DFT results

r2SCAN predicts that Cd3Hg3Se5Te in P3m1 has an average volume per atom of 30.2 Å³/atom.

BLYP gives Ga2Al4AsSb5 in P3m1 an average volume per atom of 30.6 Å³/atom.

r2SCAN gives CrB4 in Immm an average volume per atom of 7.4 Å³/atom. Experiment gives it a volume of 7.45 Å³/atom (diffraction).

r2SCAN gives orthorhombic Ba2SiO4 in Pnma an average volume per atom of 16.0 Å³/atom. In the lab, Ba2SiO4 (Pnma) shows a volume of 15.84 Å³/atom (diffraction).

HSE06 predicts that NiRhAl3 in Cmcm has an average volume per atom of 13.2 Å³/atom.

r2SCAN gives ordered YTe0.5Se0.5 in R3m (uniaxial strain ∥ [11-20]: +0.75%) an average volume per atom of 26.7 Å³/atom.

BEEF-vdW gives ordered Mg0.75Hg0.25O in P-6m2 an average volume per atom of 13.6 Å³/atom.

r2SCAN predicts that TiN in P-6m2 has an average volume per atom of 9.8 Å³/atom. In experiments on TiN (Fm-3m), the volume is 9.51 Å³/atom (diffraction).

SevenNet-l3i5 (machine-learned potential) gives L12 CrCo3 an average volume per atom of 10.6 Å³/atom.

r2SCAN gives Y2SiSe in P4/mmm an average volume per atom of 24.5 Å³/atom.

rVV10 gives ZrTe2 in R-3m an average volume per atom of 32.4 Å³/atom.

r2SCAN+rVV10 predicts that Hf3BN2 in Immm (biaxial ε_∥ = -1.5%, (001) plane) has an average volume per atom of 12.0 Å³/atom.

HSE12s predicts that Ti3Nb3W2Al4 in I4/mmm has an average volume per atom of 16.3 Å³/atom.

MACE-MPA-0 (machine-learned potential) gives ScYO3 in P21/m an average volume per atom of 14.9 Å³/atom.

PET-MAD-S 1.6 (machine-learned potential) predicts that CsRb2Cl3 in P-3m1 has an average volume per atom of 38.2 Å³/atom.

Tersoff (force field) predicts that GeSi2 in I41/amd (uniaxial strain ∥ [100]: +1%) has an average volume per atom of 21.0 Å³/atom.